LaIrAs (I41md), (112) surface, ending in As over La / r²SCAN / work function: 3.7 eV
Fe7Co (Immm), (001) surface, ending in 2 Fe over 2 Fe and 2 Fe / r²SCAN / work function: 4.9 eV
Pt2Si (P-62m), (11-21) surface, ending in Si over Pt / r²SCAN / work function: 5.3 eV; vs measured: Pt2Si (I4/mmm): work function 5.6 eV (approximate mid-value of reported values)
Cr<sub>2</sub>Ta(1 1 0) surface (Fd-3m, #227), top layer Cr, then TaCr / r²SCAN / work function: 4.2 eV
half-Heusler BiNiZr(1 0 0) surface, top layer Ni, then ZrBi / r²SCAN / work function: 4.0 eV
InNd2Ni2(110) (No. 127), terminated by Nd over 2 In / r²SCAN / work function: 3.2 eV
Ga<sub>7</sub>La<sub>2</sub>Pd(1 0 0) surface (P4mm, #99), top layer LaPdGa<sub>3</sub>, then LaGa<sub>4</sub> / r²SCAN / work function: 4.0 eV
IrLa<sub>2</sub>Mg<sub>4</sub>Pd(0 0 1) surface (Amm2, #38), top layer La, then 2 Mg and Pd / r²SCAN / work function: 2.7 eV
N<sub>6</sub>Ta<sub>5</sub>(10-10) surface (P6<sub>3</sub>/mcm, #193), top layer half a plane of TaN<sub>2</sub>, then Ta<sub>2</sub>N<sub>2</sub> / r²SCAN / work function: 4.3 eV
tetragonal Heusler CoRh<sub>2</sub>Sb(1 0 1) surface, top layer half a plane of Sb, then Rh / r²SCAN / work function: 4.7 eV
Al<sub>2</sub>CuIr(0 0 1) surface (Cmme, #67), top layer 2 Cu, then Al / r²SCAN / work function: 4.2 eV
type-I clathrate Na<sub>4</sub>Si<sub>23</sub>(1 1 1) surface, top layer Si, then 3 Si / r²SCAN / work function: 3.9 eV
NTi<sub>3</sub>(10-10) surface (P6<sub>3</sub>22, #182), top layer 2 Ti, then Ti<sub>2</sub>N / r²SCAN / work function: 3.3 eV
Al<sub>4</sub>In<sub>3</sub>Sr<sub>11</sub>(1 1 0) surface (Fm-3m, #225), top layer 2 In, then 2 Sr and 5 Sr / r²SCAN / work function: 2.8 eV
TaW(1 1 1) surface (Fd-3m, #227), top layer Ta, then W / r²SCAN / work function: 3.8 eV
Ca<sub>2</sub>Ga<sub>8</sub>Y(0 1 0) surface (Immm, #71), top layer Ca2Ga8Y, then Ca2Ga8Y / r²SCAN / work function: 3.6 eV
La7Pt3 (P63mc), (10-11) surface, ending in Pt over 2 La (out of 3 La) and 2 La / r²SCAN / work function: 2.8 eV
CaRh<sub>4</sub>Sc<sub>3</sub>(01-12) surface (R-3m, #166), top layer 2 Rh, then 2 Sc / r²SCAN / work function: 4.2 eV
InPt<sub>2</sub>Y<sub>2</sub>(1 0 0) surface (P4/mbm, #127), top layer Pt, then Y / r²SCAN / work function: 3.7 eV
FeNi<sub>4</sub>S<sub>4</sub>(1 0 1) surface (I-42m, #121), top layer half a plane of Ni, then S, Ni, S and NiFe / r²SCAN / work function: 5.3 eV
BLaNi<sub>4</sub>(0001) surface (P6/mmm, #191), top layer 3 Ni, then LaB<sub>2</sub> / r²SCAN / work function: 4.9 eV
NiAs-type SbTi(0001) surface, top layer half a plane of Ti, then Sb / r²SCAN / work function: 3.1 eV
CuGa<sub>4</sub>PdSr<sub>2</sub>(0 0 1) surface (Amm2, #38), top layer Sr, then 2 Ga / r²SCAN / work function: 2.3 eV
Sc2TeSe (R3m), (01-15) surface, ending in Te over ScSe / r²SCAN / work function: 3.4 eV
NaCl-type AsSn(1 1 1) surface, top layer Sn, then As / r²SCAN / work function: 4.5 eV
hcp Mg(0001) surface, top layer Mg, then Mg / r²SCAN / work function: 3.8 eV; vs measured: work function 3.84 eV (hcp, (0001) face)
Heusler AuCuZn<sub>2</sub>(1 0 0) surface, top layer half a plane of Zn, then CuAu / r²SCAN / work function: 4.4 eV
NiAs-type NiSb(0001) surface, top layer half a plane of Sb, then Ni / r²SCAN / work function: 4.9 eV
AlC<sub>2</sub>PV<sub>4</sub>(10-11) surface (P-6m2, #187), top layer V, then C / r²SCAN / work function: 3.5 eV
9R Cu(01-12) surface, top layer half a plane of Cu, then Cu and Cu / r²SCAN / work function: 4.6 eV; vs measured: Cu (Fm-3m): work function 4.6 eV (approximate value)
As<sub>2</sub>CrNi(1 0 0) surface (Pnnm, #58), top layer As, then CrNi, As, As, CrNi and As / r²SCAN / work function: 4.9 eV
Ir<sub>3</sub>O<sub>8</sub>Ru(1 0 1) surface (Immm, #71), top layer half a plane of Ru, then O / r²SCAN / work function: 4.9 eV